First-principles data

- monoclinic BiOsSe [P2$_1$/c], (010) surface plane, 12.8 Å thick: HSE06 valence band maximum below the vacuum level 4.7 eV
- tetragonal Al$_2$InBN$_4$ [P$\bar{4}$2m], neutral Vac$_{\mathrm{In}}$, 32 atoms/cell: DSH calculated widest band gap in the vicinity of the Fermi level 1.694 eV, calculated energy of the lowest unoccupied state relative to the highest occupied state 1.694 eV, total spin magnetic moment of the cell 3 μ_B, maximum local spin moment 0.520 μ_B
- H2Al2TeSeO10 [C2]: SCAN+rVV10 m$_e$* 0.58 m0
- tetragonal AgRaSF [P4/nmm], Zn$_{\mathrm{Ag}}$, 1 out of 8: optB88-vdW (remark: doubtful: it includes the strain energy of another functional's geometry) ΔE$_{sub}$ 0.4 eV
- hexagonal Sn$_3$InAu$_2$ [P$\bar{6}$m2], neutral Sn$_{\mathrm{In}}$, 36 atoms/cell: PBEsol near-Fermi-level density of states (DOS, window half-width ≈ 0.4 eV) 0.432 states/eV per atom
- orthorhombic In$_2$ZnSc [Cmcm]: PET-OMat-S (machine-learned potential) G$_{VRH}$ 21.85 GPa, VRH-averaged elastic modulus E 58.25 GPa, polycrystalline Poisson's ratio ν (Hill average) 0.333, v$_L$ (polycrystal) 3.618 km s⁻¹, v$_t$ (polycrystal) 1.810 km s⁻¹, Debye temperature from elastic wave velocities 218.5 K
- Rh₂NiInB [P2/m]: EV93 near-Fermi-level density of states (DOS, window half-width ≈ 0.4 eV) 0.392 states/eV per atom
- orthorhombic Hg$_3$CdSTe$_3$ [Amm2], Zn$_{\mathrm{Cd}}$, 1 out of 4: r²SCAN ΔE$_{sub}$ 0.2 eV
- SrMoO4 [P21/c], (001) surface, 7.0 Å film: r²SCAN valence band maximum below the vacuum level 7.5 eV
- tetragonal CuCoTi$_6$ [I4/mmm], (100) surface plane, 4.2 Å thick: r²SCAN WF 4.0 eV
- MgCuO2 [Cmme], Li substituting for Cu, 1 in 8: PBEsol ΔE$_{sub}$ -2.5 eV
- α-Sr2VO4 [I4/mmm]: r²SCAN mean atomic volume 13 Å^3/atom [experimental value: volume = 13.22 Å³/atom (diffraction)]
- monoclinic MoLa$_2$STe$_4$ [Pm]: rev-vdW-DF2 mean atomic volume 29 Å^3/atom
- cubic GaPtMo$_6$ [Pm$\bar{3}$], neutral Mo$_{\mathrm{Ga}}$, 32-atom supercell, referenced to the pure elements: r²SCAN formation energy 1.4 eV
- tetragonal Ru$_5$Nb$_3$B$_2$ [P4/mbm], neutral Vac$_{\mathrm{B}}$, 40 atoms/cell: PBEsol near-Fermi-level density of states (DOS, window half-width ≈ 0.4 eV) 0.371 states/eV per atom
- monoclinic SnTeS$_4$ [P2/m], isolated sheet, layer number N = 1: PET-OMat-S+D3(BJ) (machine-learned potential) cleaving energy 0.3 J m-2
- tetragonal Cu$_2$TiSb [P4/mmm], Ge$_{\mathrm{Sb}}$, 1 out of 8: PBEsol ΔE$_{sub}$ -0.4 eV
- NiAu2 [I4/mmm]: r²SCAN near-Fermi-level density of states (DOS, window half-width ≈ 0.2 eV) 0.835 states/eV per atom, Fermi-surface average of v$_F$ 3.658 10⁵ m/s
- tetragonal W$_2$V$_5$Ti [I4/mmm], Hf$_{\mathrm{Ti}}$, 1 out of 4: r2SCAN+D3(BJ)-ATM ΔE$_{sub}$ 0.7 eV
- rhombohedral Zn$_2$Cd$_2$Se$_3$Te [R3m], Cu$_{\mathrm{Cd}}$ (site 1 of 2), 1 out of 8: BEEF-vdW (remark: doubtful) total spin magnetic moment of the cell 0.259 μ_B, maximum local spin moment 0.070 μ_B
- rhombohedral ZnAg$_2$La [R$\bar{3}$m], (11$\bar{2}$0) surface plane, 11.4 Å thick: r²SCAN near-Fermi-level density of states (DOS, window half-width ≈ 0.2 eV) 0.783 states/eV per atom
- tetragonal PdTa [P4/mmm], neutral Vac$_{\mathrm{Ta}}$, Ta-rich limit, 32-atom supercell: PBEsol formation energy 2.3 eV
- tetragonal BiY$_2$O$_2$ [I4/mmm], Sn$_{\mathrm{Bi}}$, 1 out of 5: PBEsol ΔE$_{sub}$ 0.5 eV
- monoclinic AgSr$_2$ [C2/m], Ba$_{\mathrm{Sr}}$ (3-fold site), 1 out of 24: BEEF-vdW near-Fermi-level density of states (DOS, window half-width ≈ 0.4 eV) 0.878 states/eV per atom